Compound & Symmetry & System & Functional & Remark & Result & experiment \\
\hline
ordered Ga0.5Al0.5Sb & P-4m2 & under biaxial strain of -3% in the (001) plane & HSE06@PBE & - & calculated lowest direct bandgap 1.094 eV & - \\
Lu2O3 & P-3m1 & - & PET-OMat-S (machine-learned potential) & - & volume 12.7 Å3/atom & Lu2O3 (I213): volume 14.02 Å³/atom (diffraction) \\
HfWN2 & P-6m2 & - & DFT (PBE) & - & volume 11.0 Å3/atom & - \\
InAlO3 & R3c & under biaxial strain of -2% in the (0001) plane & HSE06@PBE & - & calculated lowest direct bandgap 4.220 eV & - \\
K4ZnBiAs & R3m & +1% biaxial strain in (10-10), no Poisson relaxation & DFT (PBE) & - & energy difference ΔE with respect to the unstrained lattice 0.837 meV atom⁻¹; mean biaxial stress (tension positive) 0.313 GPa & - \\
NaLa2FeO6 & R-3 & under biaxial strain of +1% in the (11-20) plane & DFT (PBEsol) & doubtful & electron effective mass 1.35 m₀ & - \\
rocksalt SrO & - & - & r2SCAN meta-GGA & - & calculated lowest direct bandgap 3.846 eV & smallest direct gap 5.79 eV (at X, at an unstated temperature, by optical measurements, on a single crystal) \\
LaSb3O9 & C2221 & - & DFT-LDA & doubtful: it includes the strain energy of another functional's geometry & ΔEf -1.78 eV/atom & - \\
ordered Cd0.5Zn0.5Se & P3m1 & - & DFT (PBE) & - & K0 49 GPa & - \\
rocksalt NbC & Fm-3m & - & DFT (PBEsol) & - & volume 11.0 Å3/atom & volume 11.16 Å³/atom (diffraction) \\
Cr3Si-type V3Au & - & - & DFT (PBEsol) & - & volume 13.9 Å3/atom & V3Au (Pm-3m): volume 15.57 Å³/atom (diffraction) \\
NbMoN2 & P-6m2 & under biaxial strain of -2% in the (0001) plane & r2SCAN meta-GGA & - & volume 10.2 Å3/atom & - \\